DFT results

Ag1 S1 Sb1 (Pnma, No. 62) was studied in HSEsol, where its E_f equals -0.13 eV/atom.

As1 O1 Y2 (R-3m, No. 166) was studied in r²SCAN, where its E_f equals -2.24 eV/atom.

Er2Cu2Pb (P4/mbm) was studied in r²SCAN, where its E_f equals -0.43 eV/atom.

Within r2SCAN+rVV10, In2 O6 Sn1 Zn1 (R3, No. 146) is found to have an E_f of -1.84 eV/atom.

Within r²SCAN, Hf1 O4 Zr1 (P21/c, No. 14) is found to have an E_f of -3.72 eV/atom.

CuNiV4O12 (C2) was studied in r2SCAN+U, where its E_f equals -2.04 eV/atom.

Sc2O2S (P-3m1) was studied in r²SCAN, where its E_f equals -3.34 eV/atom. Measurements on Sc2O2S (hexagonal, P63/mmc) find a formation enthalpy of -1828 kJ/mol (298 K).

urea (CH4ON2) (P-421m, No. 113) was studied in r2SCAN+rVV10, where its E_f equals -0.57 eV/atom. As measured, CH4ON2 (P-421m) has a formation enthalpy of -333.4 kJ/mol (298.15 K, oxygen-bomb combustion calorimetry).